EAM (force field) run on D022 TaPd3 (I4/mmm), +3.6% uniaxial strain along [100] finished: frequency of the lowest Γ-point optical mode (negative values denote imaginary frequencies) = 83.91 cm-1
GGA-PBEsol run on Ir2Ru4MoW (Amm2, No. 38) finished: near-Fermi-level density of states (DOS, window half-width ≈ 0.2 eV) = 0.638 states/eV per atom, shear modulus (VRH average) = 212.9 GPa, E_Hill = 531.7 GPa, Hill-averaged Poisson ratio = 0.249, longitudinal wave velocity of the polycrystalline aggregate = 6.325 km s⁻¹, polycrystalline transverse sound velocity = 3.658 km s⁻¹
r2SCAN+D3(BJ) run on MgIn2S4 (I-42m) finished: mean electronic dielectric constant ε_∞ = 4.882, orientationally averaged refractive index in the long-wavelength limit = 2.209, birefringence Δn (n_e − n_o) = -0.084
PET-OMat-S (machine-learned potential) run on Zn3Pd3Mg5Y (Imm2, No. 44) finished: ΔH_f = -0.43 eV/atom
r2SCAN+SOC run on KNa2PS4 (I-42m, No. 121) finished: electron band mass = 0.71 m_e
DFT-LDA run on GaAl3N3P (Amm2), at 1.5 GPa finished: mean atomic volume = 12.4 Å3/atom
mBEEF run on InZr3 (P6_3/mmc, No. 194) finished: mean atomic volume = 22.1 Å3/atom; vs experiment: InZr3 (Pm-3m): volume = 22.18 Å³/atom (diffraction)
HISS run on Ag3SbO4 (P-43n, No. 218) finished: shear modulus (VRH average) = 13.30 GPa, E_Hill = 37.67 GPa, C11 = 102.3 GPa, C12 = 60.33 GPa, C44 = 9.72 GPa, highest Gamma-point phonon wavenumber of the calculated cell = 757.2 cm-1
HSE06 hybrid DFT run on LuKO2 (P6_3/mmc, No. 194), lattice fixed to that of KYO2 finished: calculated smallest direct gap = 5.035 eV
r2SCAN meta-GGA run on Al3MnTiHf2 (P6mm, No. 183), +1% [11-20] uniaxial strain (remark: doubtful) finished: mean atomic volume = 17.4 Å3/atom
SevenNet-l3i5 (machine-learned potential) run on AgPt2Mg3 (P4/mmm, No. 123) (remark: without LO-TO splitting) finished: highest Γ-point phonon frequency = 301 cm-1
MACE-MPA-0 (machine-learned potential) run on ScLi2RbSb2 (P-3m1, No. 164) finished: frequency of the lowest Γ-point optical mode (negative values denote imaginary frequencies) = 46.73 cm-1
r2SCAN+SOC run on Zr2TiAu (P42/mmc) finished: ΔH_f = -0.37 eV/atom
GGA-PBEsol run on 2H-CuScO2, -3% axial strain along [1-100] at fixed cross-section finished: E_strained − E_unstrained = 7.991 meV/atom, uniaxial stress (+ tensile, − compressive) = -6.936 GPa
GGA-PBEsol run on AgSrAsO4 (Cmcm, No. 63) finished: electron band mass = 0.36 m_e
CHGNet 0.3.0 (machine-learned potential) run on hexagonal GaInO3 (remark: without LO-TO splitting) finished: highest Γ-point phonon frequency = 569 cm-1